Simulation summary

NaMoO3 [P-1] / HSE06 / theoretical band-gap energy: 1.85 eV
TlCu₃Se₂ [C2/m, #12] / r2SCAN+rVV10 / theoretical band-gap energy: 0.25 eV
Tm₃S₄ [I4/mmm, #139] / r2SCAN+rVV10 (remark: 4f levels left out) / theoretical band-gap energy: 0.00 eV
Cu₂CdSiSe₃S [Cm, #8] / HSE06 / theoretical band-gap energy: 1.68 eV
Ni₅Al₆O₁₄ [Cmmm, #65] / r²SCAN / theoretical band-gap energy: 1.77 eV
SiSeS [Pna21] / HSE06 / theoretical band-gap energy: 3.44 eV
CaSeO₃ [Pnma, #62] / HSE06 / theoretical band-gap energy: 5.60 eV
HgZnSi₂As₃P [P1, #1] / r2SCANh / theoretical band-gap energy: 1.90 eV
SrLa₂Ta₂O₃N₄ [Cmc2₁, #36] / HSE06 / theoretical band-gap energy: 1.84 eV
LuRuSi₃ [Cmmm, #65] / r²SCAN / theoretical band-gap energy: 0.00 eV
tetragonal BiOCl [P4/nmm, #129] / HSE06 / theoretical band-gap energy: 3.58 eV; vs measured: band gap = 3.22 eV
Sb₈O₈BrCl₃F₄ [P1, #1] / HSE06 / theoretical band-gap energy: 3.96 eV
Ag2CdGeTe3Se [Cm] / HSE06 / theoretical band-gap energy: 0.64 eV
CSe₂ [I4̄2d, #122] / HSE06 / theoretical band-gap energy: 1.44 eV
MgTeO₄ [Cmmm, #65] / HSE06 / theoretical band-gap energy: 2.94 eV
scheelite LuVO₄ / HSE06 / theoretical band-gap energy: 4.33 eV; vs measured: LuVO4 (I41/amd): band gap = 3.76 eV (optical absorption)